Computed values

Compound  Space group  Case  Functional  Remark  Result  experimental value
InGaTe2  I4/mcm  -  HSE06+D3  -  formation energy -0.35 eV per atom  -
AgPTe$_{2}$  No. 166  -  r2SCAN  -  share of sunlight that a flat surface absorbs 28 %; plasmonic quality −ε1/ε2 at 633 nm 0.35; reflectance at 633 nm 77 %; transmittance of daylight through a film 10 nm thick 6 %; contrast of the reflectance between polarisations at 633 nm 4 points; mean ε2 of the transitions between bands from 800 to 2500 nm 41.4  -
sodium scandium bismuth telluride NaSc3Bi2Te2  R-3m, #166  pair: Bi Te  PET-MAD, in a cluster expansion on structures that the potential relaxed and DFT didn't  or higher  temperature of full disorder by a learned potential's cluster expansion 4000 K  -
LiZnI$_{5}$  No. 8  -  r2SCAN  without LO-TO splitting  highest zone-center phonon 353 cm⁻¹  -
δ-tantalum(III) nitride  -  compare: structure  RPBE against the same structure  -  energy in RPBE above the lower structure in its try's report 351 meV per atom  -
Na2Nb4O11  Cm  -  GW (G0W0 from r2SCAN)  -  calculated band gap 3.59 eV  Na2Nb4O11 (C2/c): band gap 3.6 eV (powder)
Ba$_{3}$N$_{4}$  No. 71  -  r2SCAN+rVV10  -  magnetic moment 0.03 μB per atom  -
MgHgCd  P4mm  -  PBEsol  -  density 9.03 g/cm³; states at Fermi level 0.32 per eV per atom  -
Cr$_{2}$Ti$_{2}$CN$_{3}$  No. 139  -  r2SCAN  -  magnetic moment 0.00 μB per atom  -
CsKTlAsS$_{3}$  No. 1  -  HSE06  -  calculated band gap 2.90 eV  -
KTaMo$_{2}$O$_{9}$  No. 8  -  r2SCAN  -  volume 14.6 Å³ per atom  -
D022-TiGa$_{3}$  -  -  r2SCAN+rVV10  -  highest plasma frequency of any direction 5.01 eV; difference between the highest and the lowest plasma frequency 0.49 eV  -